Simulation summary

We ran r2SCAN+rVV10 on CuSc2O4 in C2/c and found that its formation energy per atom is -2.97 eV per atom.

When LuZrMnB6 in P6mm is calculated with r2SCAN meta-GGA, the formation energy per atom is -0.71 eV per atom.

We ran r2SCAN meta-GGA on Li3MgMn4SiAs3 in Pmm2 and found that its formation energy per atom is -0.56 eV per atom.

When TiGa2Sn2 in Immm is calculated with r2SCAN meta-GGA, the formation energy per atom is -0.07 eV per atom.

In the lab, PdIn (Pm-3m) shows a formation enthalpy of -122.8 kJ/mol, or -0.6364 eV/atom (powder, 320 K, liquid-tin solution calorimetry). We ran DFT (PBEsol) on PdIn in P213 and found that its formation energy per atom is -0.54 eV per atom.

When Na2GaMoO4 in R-3m is calculated with r2SCAN+U, the formation energy per atom is -2.03 eV per atom.

We ran r2SCAN+U on K2Mn7Fe4O20(OH)2 in C2/m and found that its formation energy per atom is -1.78 eV per atom.

When Y2AgCuO4 in P-1 is calculated with r2SCAN meta-GGA, the formation energy per atom is -2.53 eV per atom.

We ran r2SCAN+rVV10 on LaInSe3 in Cmcm and found that its formation energy per atom is -1.52 eV per atom.

We ran r2SCAN meta-GGA on KSr5Ru3Ta2O18 in R3 and found that its formation energy per atom is -2.47 eV per atom.

When ZrMnP2S in P21/m is calculated with r2SCAN+rVV10, the formation energy per atom is -1.09 eV per atom.

When Ag5(BF4)2F4 in P-1 is calculated with r2SCAN meta-GGA, the formation energy per atom is -2.03 eV per atom.

We ran r2SCAN meta-GGA on AuAl5Si4 in Pm and found that its formation energy per atom is 0.04 eV per atom.

We ran r2SCAN meta-GGA on Nb2VMn3 in R-3m and found that its formation energy per atom is -0.07 eV per atom.

When Fe2PdPt in P4/mmm is calculated with r2SCAN meta-GGA, the formation energy per atom is -0.23 eV per atom.

We ran r2SCAN meta-GGA on o-terbium manganite and found that its formation energy per atom is -3.05 eV per atom.

We ran r2SCAN meta-GGA on Zn3InN3 in P2/m and found that its formation energy per atom is 0.01 eV per atom.

We ran r2SCAN meta-GGA on LiGa6As9 in F-43m and found that its formation energy per atom is -0.30 eV per atom.

We ran r2SCAN+rVV10 on pentahydrite (MgSO4·5H2O) and found that its formation energy per atom is -1.40 eV per atom.

When CaNiN in P42/mmc is calculated with DFT (PBEsol), the formation energy per atom is -0.75 eV per atom.

We ran r2SCAN meta-GGA on Cu6FeO8 in Fm-3m and found that its formation energy per atom is -0.84 eV per atom.

When KMgSb in P4/nmm is calculated with r2SCAN+rVV10, the formation energy per atom is -0.74 eV per atom.

When CaPt3P2F2 in C2/m is calculated with r2SCAN meta-GGA, the formation energy per atom is -1.84 eV per atom.

We ran r2SCAN meta-GGA on Zr2IrSn in P21/c and found that its formation energy per atom is -0.73 eV per atom.

We ran r2SCAN+U on MnPoO3 in R-3 and found that its formation energy per atom is -1.43 eV per atom.

We ran r2SCAN meta-GGA on YVSi in Pnma and found that its formation energy per atom is -0.62 eV per atom.

We ran r2SCAN+U+rVV10 on Y2CoSnO6 in Pmc21 and found that its formation energy per atom is -2.79 eV per atom.

When Pb3Sn2GeTe6 in P-3m1 is calculated with r2SCAN+rVV10, the formation energy per atom is -0.33 eV per atom.

When Mo2Sb3P2 in C2/m is calculated with r2SCAN+rVV10, the formation energy per atom is -0.04 eV per atom.

We ran r2SCAN+rVV10 on SiP2ON4 in P21 (no spin) and found that its formation energy per atom is -0.95 eV per atom.

We ran r2SCAN meta-GGA on ScIn3O6 in P1 and found that its formation energy per atom is -2.34 eV per atom.

We ran r2SCAN+rVV10 on Pd3SnO5 in Cmmm (no spin) and found that its formation energy per atom is -0.99 eV per atom.